First-principles data

Hf$_{5}$Ru$_{6}$Sn (Immm) by r2SCAN => interband ε2 (3 eV) 19, interband ε2 (5 eV) 15
Sc5Al3 (C2/m) by r2SCAN => energy of formation -0.3 eV per atom
RbScCr2O8 (C2/m) by r2SCAN => elastic constant (C46) 0.2 GPa
Au2HfAl (P63/mmc) by r2SCAN => calculated band gap with spin-orbit coupling 0.00 eV
PdPt$_{3}$Se$_{8}$ (R-3m) by r2SCAN+rVV10 => resistivity times mean free path along worst axis 456 ×10⁻¹⁶ Ω m²
Cs$_{3}$Mg$_{2}$PaS$_{6}$ (C2/m) by r2SCAN+rVV10 => field gradient Vzz (Mg) 0.23 ×10²¹ V/m², field gradient's asymmetry (Mg) 0.35, quadrupole coupling size (Mg) 1.12 MHz, highest NQR line (Mg) 0.328 MHz, field gradient Vzz (Pa) 15.8 ×10²¹ V/m², field gradient's asymmetry (Pa) 0.05
Ba$_{2}$Au$_{3}$Al$_{4}$Si (P-4m2) by r2SCAN => electrons per atom (filled shells, Ba 5p) 5.9, band centre from the Fermi level (filled shells, Ba 5p) -13.30 eV, electrons per atom (filled shells, Au 5d) 9.6, band centre from the Fermi level (filled shells, Au 5d) -5.20 eV, electrons per atom (filled shells, Al 3p) 2.4, band centre from the Fermi level (filled shells, Al 3p) -3.00 eV
K$_{2}$VBr$_{4}$ (Cmmm) by r2SCAN+U+rVV10 => volume 36 Å³ per atom
RbScIn$_{2}$Cl$_{6}$ (R-3) by r2SCAN+rVV10 shifted to the HSE06 gap => refractive index at 589 nm (across c) 1.93, refractive index at 589 nm (along c) 1.96
Mg2RhAl6 (P-3m1) by r2SCAN => calculated band gap 0.0 eV
Ba$_{3}$PdAu (Amm2) by r2SCAN => electrons per atom (filled shells, Ba 5p) 6.0, band centre from the Fermi level (filled shells, Ba 5p) -14.32 eV, electrons per atom (filled shells, Pd 4d) 9.7, band centre from the Fermi level (filled shells, Pd 4d) -2.92 eV, electrons per atom (filled shells, Au 5d) 9.9, band centre from the Fermi level (filled shells, Au 5d) -4.48 eV
Pt2VGe (Pmma) by r2SCAN => bulk modulus 182 GPa
NiIrSn2 (P-3m1) by r2SCAN => bulk modulus 140 GPa
Tm2Te5O13 (P-1) by r2SCAN+rVV10 => volume 15 Å³ per atom [observed: volume = 15.09 Å³/atom (diffraction)]
Nd$_{3}$IrO$_{7}$ (Pm) by r2SCAN => mean spins with what they induce (Ir) 2 μB
Sr$_{4}$NiSn$_{8}$ (Pmm2) by r2SCAN => mean Bader charge (Sr) 1.32 e, mean Bader charge (Ni) -0.57 e, mean Bader charge (Sn) -0.59 e
Fr$_{2}$Pt$_{3}$S$_{4}$ (Fmmm) by r2SCAN+rVV10 shifted to the HSE06 gap => refractive index at 589 nm (along a) 2.71, refractive index at 589 nm (along b) 2.72, refractive index at 589 nm (along c) 2.57
BaMn(CO$_{3}$)F$_{2}$ (P6$_{3}$/m) by r2SCAN+U => quadrupole coupling size (Mn) 34.9 MHz, highest NQR line (Mn) 10.5 MHz, field gradient Vzz (C) 3.17 ×10²¹ V/m², field gradient's asymmetry (C) 0.00, field gradient Vzz (O) 11.2 ×10²¹ V/m², field gradient's asymmetry (O) 0.73
Ba2InHfO6 (Fm-3m) by r2SCAN => reflectance (450 nm) 7 %, reflectance (550 nm) 4 %, reflectance (633 nm) 3 %, reflectance (650 nm) 2 %
Li$_{10}$ZnP$_{4}$S$_{16}$ (P1) by r2SCAN => energy above hull 11 meV/atom, cohesive energy 3.52 eV/atom, density 2.07 g/cm³
Nb2GeB (P63/mmc) by r2SCAN => colour CIELAB (L*) 75, colour CIELAB (a*) -2, colour CIELAB (b*) 0.00, colour CIELAB (C*) 2
ZrAgB (P-3m1) by r2SCAN => absorption of a small sphere in water (400 to 700 nm) 20 μm²/μm³, absorption of a small sphere in water (700 to 1350 nm) 4.5 μm²/μm³
Sc$_{5}$Cu$_{4}$Ag (P4/mmm) by r2SCAN => interband ε2 (0.5 eV) 85, interband ε2 (0.75 eV) 29, interband ε2 (1 eV) 11, interband ε2 (1.25 eV) 7.4, interband ε2 (1.5 eV) 6.9, interband ε2 (2 eV) 6.5
La$_{2}$HfN$_{2}$Se$_{2}$ (I4/mmm) by r2SCAN => electrons per atom (filled shells, La 5d) 1.4, band centre from the valence band top (filled shells, La 5d) -2.88 eV, electrons per atom (filled shells, La 4f) 0.2, band centre from the valence band top (filled shells, La 4f) -1.88 eV, electrons per atom (filled shells, Hf 5d) 2.0, band centre from the valence band top (filled shells, Hf 5d) -3.25 eV